First-principles data

Calculations on La4YZr3Bi2Sb2 (C2) with HSE06 yield a calculated electronic band gap of 0.00 eV.
With MACE-MPA-0 (machine-learned potential), we obtain for orthorhombic CdMg$_6$Ni$_8$Zn (#65) (remark: doubtful: it relaxed to a cell whose proportions differ from the given one's by over 8%) an atomic volume of 14.0 Å^3/atom.
Calculations on rhombohedral F$_6$InTl (#148) with PBEsol yield an atomic volume of 15.3 Å^3/atom.
Calculations on beta-brass (CuZn) (Pm-3m) (+1.5% biaxial strain in the (111) plane) with r2SCAN yield an atomic volume of 12.8 Å^3/atom. When unstrained CuZn (Pm-3m) is measured, the volume is 12.77 Å³/atom (diffraction).
With HISS, we obtain for tetragonal CoGa$_5$Y (#123) (using the UCoGa$_5$ cell parameters) a calculated electronic band gap of 0.00 eV. In the lab, unstrained CoGa5Y (P4/mmm) shows a band gap of 0 eV (a metal, no gap).
Calculations on rhombohedral Cd$_3$HgTe$_8$Zn$_4$ (#160) with PET-OMat-S (machine-learned potential) yield an atomic volume of 33.0 Å^3/atom.
With HSE12, we obtain for C5N4 (R3c) (+1% biaxial strain in the (11-20) plane) a calculated electronic band gap of 8.16 eV.
With rev-vdW-DF2, we obtain for trigonal P$_4$S$_7$Sn (#164) an atomic volume of 18.5 Å^3/atom.
Calculations on tetragonal Al$_4$Nb$_2$Y (#139) with MVS yield a calculated electronic band gap of 0.00 eV.
With vdW-DF-cx, we obtain for monoclinic HgPb$_2$Sn$_3$Te$_6$ (#12) a density of electronic states g(E) within roughly 0.4 eV on either side of the Fermi level of 0.281 states/eV per atom.
With r2SCAN, we obtain for MgGeTeO6 (P312) an E$_{form}$ of -1.85 eV/atom.
With HSE06, we obtain for tetragonal C$_2$FeZr (#129) a calculated electronic band gap of 0.00 eV.
With PBEsol, we obtain for Ba2BiTaO6 (R-3) (-0.8% uniaxial strain along [11-20]) (remark: doubtful: the cells may differ in a second way, such as a distortion that only some of them made, so their differences needn't come from the stated change) an atomic volume of 15.6 Å^3/atom.
With HSEsol, we obtain for orthorhombic Co$_{10}$FeNi (#25) a density of electronic states g(E) within roughly 0.4 eV on either side of the Fermi level of 0.329 states/eV per atom, a spin polarisation in the vicinity of the Fermi level of -38.66 % and a maximum site-projected spin moment of 3.112 μ_B.
Calculations on trigonal N$_3$ScTi$_2$ (#164) (using the ScHf$_2$N$_3$ cell parameters) with rMS-RPBEl yield a calculated electronic band gap of 0.00 eV.
Calculations on monoclinic CCa$_2$Fe$_2$Pb$_2$ (#12) (-4.5% equibiaxial strain in (001)) with r2SCAN yield a lattice parameter a of 10.86 Å, a unit-cell edge length b of 4.032 Å, a c-axis lattice parameter of 7.461 Å, a theoretical density of 7.544 g cm⁻³, a mean distance to the closest neighbouring atom of 2.246 Å and a d$_{min}$(C–first shell) of 1.745 Å.
Calculations on GaBi (I4/m) with PBEsol yield a calculated electronic band gap of 0.00 eV.
With HSE06, we obtain for RbAgSiCl6 (P312) (at 4 GPa) an atomic volume of 25.0 Å^3/atom.
With r2SCAN, we obtain for Ca2ZrTaO6 (Fm-3m) a density of electronic states g(E) within roughly 0.2 eV on either side of the Fermi level of 0.202 states/eV per atom.
With LDA, we obtain for Zr2PdNiCu2In2 (P-4m2) a density of electronic states g(E) within roughly 0.2 eV on either side of the Fermi level of 0.424 states/eV per atom.
With PET-OMat-S (machine-learned potential), we obtain for cubic Cl$_3$KMn an atomic volume of 25.9 Å^3/atom.
With PBEsol+DMFT, we obtain for tetragonal Co$_2$CuIn$_2$ (#139) (+1.2% strain applied along the [100] axis) a maximum PM-phase persistent d-shell moment of 1.000 μ_B, a largest equal-time local magnetic moment of any d shell of 1.615 μ_B and an effective mass enhancement of 3.171.
With optB88-vdW, we obtain for TiAlO3 (Pnma) (+4.5% biaxial strain in the (001) plane) a calculated electronic band gap of 0.00 eV.
Calculations on tetragonal IS$_4$Ti$_2$Y (#123) (-2% equibiaxial strain in (001)) with LDA yield a density of electronic states g(E) within roughly 0.2 eV on either side of the Fermi level of 0.686 states/eV per atom.